Simulation summary

MgPd6Sn (P4/mmm), (201) surface by r²SCAN => surface energy σ 1.3 J/m²
Cu2CdSnTeSe3 (#8) by r2SCAN+rVV10 => bulk modulus K 60 GPa
HfSe2Cl2 (#12) by HSE06+D3 => formation enthalpy -1.5 eV per atom
CaCdO2 (Pnma), no spin by r²SCAN => formation enthalpy -2.2 eV per atom
Mg2GeSiN4 (#7) by HSE06 with spin-orbit coupling where it matters, at 300 K => n-type DOS effective mass m_d* at the HSE06 level 0.31 m_e
Ga2GeTe (I-42d) by r2SCAN+rVV10 => electron density-of-states effective mass 0.05 m_e, m*_DOS,h 0.84 m_e, minimum interband spacing to the next-higher band over near-edge electron states 0.42 eV, effective electron mass m_n* in the direction of lowest mass 0.05 m_e, largest principal value of the conduction-band effective mass tensor 0.06 m_e, abs(E_c↑ − E_c↓) 0.00 eV
CaMgTi2O6 (#146) by GW (G0W0@r2SCAN) => calculated bandgap 5.8 eV
RuTe8S7O32 (#1) by r²SCAN (remark: the magnetic order is undecided) => site magnetic moment (max.) 0.90 Bohr magnetons, volume magnetization μ_0M 0.03 T, E(lowest non-FM order) − E(FM) 0.0 meV per magnetic atom
PtAu5 (#12) by r²SCAN => volume 17 Å³ per atom
perovskite SrBiO3 by the study of doping limits (r2SCAN, against HSE06's band edges) => E_CBM − E_pin for n-type doping 0.55 eV, p-type doping limit above the VBM 0.13 eV
(112) ordered TiGe1.5Si0.5 surface (#51) by r²SCAN => surface energy σ 1.3 J/m²
orthorhombic zinc tin nitride (#33) by r2SCAN+rVV10 => ρ 6.58 g/cm3, energy above the lowest-energy combination of other phases -104 meV per atom, atomisation energy per atom 3.81 eV per atom
Ca2SnSe4 (#65) by HSEsol => formation enthalpy -1.4 eV per atom
RbPt4Ga4 (I4/m) by r²SCAN => ρ 10.49 g/cm3, energy above the lowest-energy combination of other phases 71 meV per atom, atomisation energy per atom 4.43 eV per atom, DOS at E_F 0.40 per eV per atom
LaHBrF (R-3m) by r2SCAN+U, at the ground state's structure => estimated depth of the Ce³⁺ 5d level below the conduction band edge 0.42 eV
Ca2Ag3Zn (#8) by revTPSS => volume 22 Å³ per atom
NbMoN (P4/nmm), (001) surface by r²SCAN => electron work function 2.7 eV
(001) CaFeTeO6 surface (#5) by HSE06, as a correction to r2SCAN+rVV10 => HSE06 ionisation potential (IP) 5.59 eV, EA (HSE06) 3.52 eV
CrFe3 (#221) by r²SCAN => bulk modulus K 153 GPa
Sr2Al3Ge (#166) by r²SCAN => formation enthalpy -0.4 eV per atom
(10-10) Sr2Ni12As7 surface (#174) by RPBE => H adsorption energy (RPBE) -0.33 eV, energy of adsorption of CH3 (GGA-RPBE) 0.81 eV, RPBE-calculated ΔE_ads(H) − ΔE_ads(CH3) -1.14 eV
Sc2Ni15Cu2 (R-3m) by r²SCAN => net magnetization 0.4 μB/atom
NaTlO2 (R-3m) by r²SCAN => formation enthalpy -1.2 eV per atom
NaCl-type barium monotelluride by r2SCAN+rVV10 => ρ 5.10 g/cm3, atomisation energy per atom 4.48 eV per atom [measured: density 5.13 g/cm³ (298 K), cohesive energy 707 kJ/mol (heats of formation)]
(21-31) BaPd2Au3 surface (#191) by r²SCAN => electron work function 4.0 eV
anhydrite (anhydrous calcium sulfate) by r2SCAN+rVV10 => net magnetization 0.0 μB/atom
(100) Sc16Mo7SeO48 surface (#69) by r²SCAN (remark: may be polar) => surface energy σ 1.0 J/m²
(0001) La4MgMo2O12 surface (#148), on: anion by r2SCAN+U => anion-site hydrogen adsorption energy ΔE_ads -0.48 eV
tuite (tricalcium orthophosphate) by r2SCAN+rVV10 => bulk modulus K 119 GPa [measured: bulk modulus 100.2 GPa (powder, 300 K, synchrotron XRD in diamond-anvil cell to 40 GPa)]
Ti2BN (#63) by r²SCAN => formation enthalpy -1.5 eV per atom
Gd4Ni3C5 (#12) by r²SCAN => net magnetization 0.0 μB/atom
Ca3Hg2 (#127) by r2SCAN+rVV10 => bulk modulus K 36 GPa